First-principles data

formula, symmetry, case, method, remark, result, experiment
hexagonal GeC, "P63/mmc, #194", -, LAK, doubtful: it includes the strain energy of another functional's geometry, ΔE_f 1.5 eV per atom, -
orthorhombic AlGaAsP, "Pmm2, #25", -, DFT (r2SCAN), -, lattice parameter a 3.935 Å; b 3.936 Å; c 11.13 Å; density 3.901 g/cm^3; average distance from each atom to its closest neighbor 2.403 Å; d_min(As–first shell) 2.438 Å, -
cubic cesium tin fluoride CsSnF3, "Pm-3m, #221", -, DFT-PBEsol, -, B_0 48 GPa, -
CuNiSe2, P3m1, -, DFT-PBE, -, ΔE_f -0.1 eV per atom, -
monoclinic Hf2Zr2S7Se, "Cm, #8", -, GLLB-SC, -, electron band mass 0.37 m_e, -
trigonal LiBS2, "P3m1, #156", +2% uniaxial strain along [0001], DFT (r2SCAN), -, "calculated direct gap E_g,dir 1.572 eV", -
tetragonal iron ruthenium zinc silicide FeRu3Zn2Si2, "I4mm, #107", -, MACE-MPA-0 (machine-learned potential), -, B_0 176 GPa, -
NaLaRu2O6, Amm2, -, MACE-MPA-0 (machine-learned potential), -, Hill-averaged shear modulus G_H 57.02 GPa; Young's modulus (Voigt–Reuss–Hill average) 150.3 GPa; Poisson's ratio from the Hill-averaged bulk and shear moduli 0.318; v_L (polycrystal) 5.804 km/s; polycrystalline transverse sound velocity 3.000 km/s; Debye temperature from elastic wave velocities 436.1 K, -
PbGe5C2, P3m1, -, DFT (r2SCAN), -, density of states within about 0.2 eV of the Fermi energy 0.331 states/eV per atom, -
tetragonal MnRu2Al intermetallic, "I4/mmm, #139", -, r²SCAN+rVV10, -, density of states within about 0.4 eV of the Fermi energy 0.433 states/eV per atom; largest single-site spin moment (m_max) 2.866 Bohr magnetons, -
Zn2CdS3, Cmc21, -, MACE-MPA-0 (machine-learned potential), -, ΔE_f -0.8 eV per atom, -
trigonal Al2CS, "P3m1, #156", -, DFT-PBEsol, -, cell volume per atom 15 Å3/atom, -
rhombohedral yttrium indium nitride YInN2, "R-3m, #166", -, GW (G0W0@PBE), -, calculated band gap E_g 2.3 eV, -
monoclinic K6Si2O7, "P21/c, #14", +0.8% uniaxial strain along [010], PET-OMAD-S (machine-learned potential), -, cell volume per atom 17 Å3/atom, unstrained K6Si2O7 (P21/c): volume 17.05 Å³/atom (diffraction)
hexagonal BaGaBO3H2, "P63/m, #176", -, DFT-PBEsol, -, density 4.678 g/cm^3; average distance from each atom to its closest neighbor 1.660 Å; lattice parameter a 5.043 Å; c 8.637 Å; mean distance between the H site and its first-shell neighbors 1.662 Å, -
NbW3, Pm-3m, -, PET-OMat-S (machine-learned potential), -, cell volume per atom 17 Å3/atom, -
PbSiSb2, R3m, at 4 GPa, rev-vdW-DF2, "doubtful: the k-mesh, or the interpolation on it, may be too coarse", density of states within about 0.2 eV of the Fermi energy 0.404 states/eV per atom, -
monoclinic gallium aluminum nitride GaAl3N4, "Pm, #6", +1% biaxial strain in the (010) plane, DFT (r2SCAN), -, cell volume per atom 11 Å3/atom, -
cubic cesium copper fluoride Cs2CuF6, "Fm-3m, #225", -3% uniaxial strain along [111], DFT-PBE, -, lattice parameter a 9.096 Å; density 3.917 g/cm^3; average distance from each atom to its closest neighbor 2.165 Å; d_min(Cs–first shell) 3.192 Å; distance from Cs to its farthest first-shell neighbor 3.282 Å; mean strain normal to the load axis 1.081 %, unstrained Cs2CuF6 (Fm-3m): a = 8.873 Å (diffraction)
tetragonal Ge2HfTiO6, "I4mm, #107", -, SevenNet-0 (machine-learned potential), -, ΔE_f -2.3 eV per atom, -
MgZnO2, Cm, +0.75% uniaxial strain along [100], PET-OMAD-S (machine-learned potential), -, E_strain 0.234 meV per atom; uniaxial tensile stress (negative in compression) 0.855 GPa, -
tetragonal potassium iron manganese oxide K5Fe2MnO6, "I-42d, #122", -, DFT (r2SCAN), -, largest single-site spin moment (m_max) 4.150 Bohr magnetons, -
orthorhombic titanium vanadium carbide TiVC2, "Pmmm, #47", -, PET-MAD-S 1.6 (machine-learned potential), -, cell volume per atom 10 Å3/atom, -
trigonal tin platinum sulfide SnPt2S6, "P-31m, #162", -, GW (G0W0@PBE), -, "calculated direct gap E_g,dir 1.717 eV", -